1. CdMnTe₂ [#8], -1.5% uniaxial strain along [010]: DFT (PBEsol) cell parameter a 7.728 Å, b-axis length 4.433 Å, lattice parameter c 7.769 Å, mass per unit volume 5.604 g/cc, average distance from each atom to its closest neighbor 2.695 Å, shortest center-to-vertex distance in the Cd coordination polyhedron 2.777 Å
2. cubic Laves phase yttrium dialuminide, at 1 GPa: r2SCAN meta-GGA cell parameter a 7.820 Å, mass per unit volume 3.968 g/cc, average distance from each atom to its closest neighbor 2.924 Å, shortest center-to-vertex distance in the Y coordination polyhedron 3.242 Å, longest Y–neighbour distance in the first coordination sphere 3.386 Å, ΔV/V0 -1.135 %; vs lab value: YAl2 (Fd-3m) at ambient pressure: a = 7.857 Å, density 3.933 g/cm³ (X-ray density)
3. ordered Ba₀.₅Sr₀.₅MoO₃ [#123], +1% biaxial strain in the (110) plane: DFT (PBEsol) cell parameter a 3.993 Å, lattice parameter c 8.051 Å, mass per unit volume 6.637 g/cc, average distance from each atom to its closest neighbor 2.156 Å, shortest center-to-vertex distance in the O coordination polyhedron 1.981 Å, longest O–neighbour distance in the first coordination sphere 2.045 Å
4. Tm9Mn6CoIn14 [Fm-3m]: DFT (PBE) cell parameter a 14.05 Å
5. Si₄C₃Ge [#6], +1% biaxial strain in the (001) plane: DFT (PBEsol) cell parameter a 5.462 Å, b-axis length 3.219 Å, lattice parameter c 5.748 Å, mass per unit volume 3.632 g/cc, average distance from each atom to its closest neighbor 1.958 Å, shortest center-to-vertex distance in the Si coordination polyhedron 1.860 Å
6. V₂Mo₂O₁₁ [#166], -1.5% uniaxial strain along [0001]: PBE+D3(BJ) cell parameter a 5.439 Å, lattice parameter c 24.47 Å, mass per unit volume 3.733 g/cc, average distance from each atom to its closest neighbor 1.773 Å, shortest center-to-vertex distance in the V coordination polyhedron 1.805 Å, longest V–neighbour distance in the first coordination sphere 1.927 Å
7. Ti₅Nb₂N₇ [#12]: DFT (PBE) cell parameter a 10.06 Å, b-axis length 3.034 Å, lattice parameter c 9.160 Å, mass per unit volume 6.238 g/cc, average distance from each atom to its closest neighbor 2.125 Å, angle β between the conventional lattice vectors a and c 95.31 °
8. SnS2 [I-42d]: DFT (PBEsol) cell parameter a 5.742 Å, lattice parameter c 10.02 Å, mass per unit volume 3.678 g/cc, average distance from each atom to its closest neighbor 2.411 Å; vs lab value: SnS2 (berndtite, P-3m1): density 4.5 g/cm³ (synthetic)
9. ordered PbZr₀.₅Ti₀.₅O₃ [#38], at 10 GPa: DFT (PBEsol) cell parameter a 3.950 Å, b-axis length 7.884 Å, lattice parameter c 8.071 Å, mass per unit volume 8.583 g/cc, average distance from each atom to its closest neighbor 2.039 Å, shortest center-to-vertex distance in the Zr coordination polyhedron 1.968 Å
10. Li₂NbBiO₆ [#146]: DFT (PBEsol) cell parameter a 5.385 Å, lattice parameter c 30.50 Å, mass per unit volume 5.355 g/cc, average distance from each atom to its closest neighbor 1.949 Å, shortest center-to-vertex distance in the O coordination polyhedron 1.848 Å, longest O–neighbour distance in the first coordination sphere 2.310 Å
11. Ti2TaMoSi4 [Pmm2]: DFT (PBEsol) cell parameter a 2.996 Å, b-axis length 8.065 Å, lattice parameter c 4.882 Å, mass per unit volume 6.826 g/cc, average distance from each atom to its closest neighbor 2.595 Å
12. YSc₃InN₅ [#160], +3.6% biaxial strain in the (0001) plane: DFT (PBEsol) cell parameter a 3.375 Å, lattice parameter c 38.67 Å, mass per unit volume 5.336 g/cc, average distance from each atom to its closest neighbor 2.316 Å, shortest center-to-vertex distance in the N coordination polyhedron 2.272 Å, longest N–neighbour distance in the first coordination sphere 2.390 Å
13. VW₃MoC₄N [#8], +0.75% uniaxial strain along [100]: r2SCAN meta-GGA cell parameter a 12.36 Å, b-axis length 2.886 Å, lattice parameter c 5.725 Å, mass per unit volume 12.42 g/cc, average distance from each atom to its closest neighbor 2.163 Å, shortest center-to-vertex distance in the Mo coordination polyhedron 2.169 Å
14. ordered MgS₀.₂₅Se₀.₂₅Te₀.₅ [#6], Pm order with 62% unlike pairs: DFT (PBEsol) cell parameter a 6.987 Å, b-axis length 4.346 Å, lattice parameter c 7.505 Å, mass per unit volume 3.377 g/cc, average distance from each atom to its closest neighbor 2.568 Å
15. ZrAgGe [#139]: DFT (PBEsol) cell parameter a 3.876 Å, lattice parameter c 14.30 Å, mass per unit volume 8.402 g/cc, average distance from each atom to its closest neighbor 2.721 Å, shortest center-to-vertex distance in the Ge coordination polyhedron 2.711 Å, longest Ge–neighbour distance in the first coordination sphere 2.785 Å
16. Cs₂MnTe₂ [#72]: r2SCAN meta-GGA cell parameter a 7.997 Å, b-axis length 15.43 Å, lattice parameter c 7.269 Å, mass per unit volume 4.265 g/cc, average distance from each atom to its closest neighbor 3.225 Å; vs lab value: a = 7.963, b = 15.198, c = 7.139 Å (crystal structure determination, on the paper's own axes)